Calculated properties

Cu₃Os₄O₁₂ [Im-3, No. 204] by r²SCAN+U => modulus of elasticity in shear 99 GPa, Young modulus 262 GPa
MoNiP [P4/nmm, No. 129] by DFT-r2SCAN => atomic volume 12.3 Å³/atom; vs observed: MoNiP (P-62m): volume = 12.24 Å³/atom (diffraction)
TiSi3 [Cmcm] by DFT-r2SCAN => E_f -0.19 eV/atom
LiRuGe [Cmcm] by linear response in r²SCAN => electron-phonon coupling constant λ (r2SCAN) 0.27
Rh₃F₄ [P-3, No. 147] by DFT-r2SCAN => atomic volume 12.1 Å³/atom
Mg₇Sc₅Ti₆S₂₄ [P-3m1, No. 164], double counting: fixed, bands: r2scan, kelvin: 600 by r²SCAN+DMFT at 600 K with a fixed double counting => smaller of the magnetic-ion shares of the valence and conduction band edge states in DMFT, taken as 0 when no gap exists or a wide band sets it 0.00 %
GeRu₂O₅ [P-1, No. 2] by DFT-r2SCAN => E_f -1.16 eV/atom
Co3Ni3C [P-3m1] by DFT-r2SCAN => E_f 0.10 eV/atom
(100) BiPaHfO₆ surface [C2/m, No. 12] by DFT-r2SCAN => surface energy σ 0.73 J/m2
MnFe₄Ga [Cmmm, No. 65] by DFT-PBEsol => modulus of elasticity in shear 111 GPa, Young modulus 281 GPa
LaV₃O₆ [P4₂, No. 77] by r²SCAN+U (remark: the magnetic order is undecided) => magnetic moment 0.00 Bohr magnetons per atom
Ti₃Pt₅ [Amm2, No. 38] by DFT-r2SCAN => magnetic moment 0.00 Bohr magnetons per atom
BaNi₂SiO₆ [C2/m, No. 12] by r²SCAN+U (remark: the magnetic order is undecided) => magnetic moment 0.11 Bohr magnetons per atom
Zr3Nb4N8 [Cm] by DFT-r2SCAN => E_f -1.52 eV/atom
Ni₂Sb₂Te₅ [Cm, No. 8] by r²SCAN+rVV10 => magnetic moment 0.00 Bohr magnetons per atom
ThTaN₃ [Pnma, No. 62] by B3LYP => magnetic moment 0.00 Bohr magnetons per atom
Cu₂CoGeS₄ [I-42m, No. 121] by DFT-r2SCAN => atomic volume 18.1 Å³/atom; vs observed: volume = 18.35 Å³/atom (diffraction)
KNaW₂O₆ [P4/mmm, No. 123] by DFT-r2SCAN => modulus of elasticity in shear 124 GPa, Young modulus 314 GPa
Sc₃Ti₄N₈ [I4/mmm, No. 139] by DFT-r2SCAN => E_f -1.74 eV/atom
MgBeS₂ [P3m1, No. 156] by r²SCANh => atomic volume 16.8 Å³/atom
Ni₂Pd₃ [P4₁32, No. 213], j: 0.0, double counting: fixed, bands: pbesol, kelvin: 600 by PBEsol+DMFT at 600 K with J = 0 eV and a fixed double counting => smaller of the magnetic-ion shares of the valence and conduction band edge states in DMFT, taken as 0 when no gap exists or a wide band sets it 0.00 %
LuMnC [P4₂/mmc, No. 131], double counting: fixed, bands: r2scan, kelvin: 600 by r²SCAN+DMFT at 600 K with a fixed double counting => smaller of the magnetic-ion shares of the valence and conduction band edge states in DMFT, taken as 0 when no gap exists or a wide band sets it 0.00 %
Pd7In5 [P2/m] by DFT-r2SCAN => density 10.73 g cm⁻³, energy above the convex hull of competing phases 28 meV per atom, E_coh 3.95 eV/atom, total DOS at the Fermi energy 0.37 per eV per atom
CsFeO₂ [P6₃22, No. 182] by r²SCAN+U => maximum atomic magnetic moment μ_max 3.67 μB, magnetic polarization J 0.00 T, FM stabilisation energy against the most favourable competing order -340 meV per magnetic atom; vs observed: CsFeO2 (Pbca): ordered moment = 3.9 μB (for Fe, neutron powder diffraction)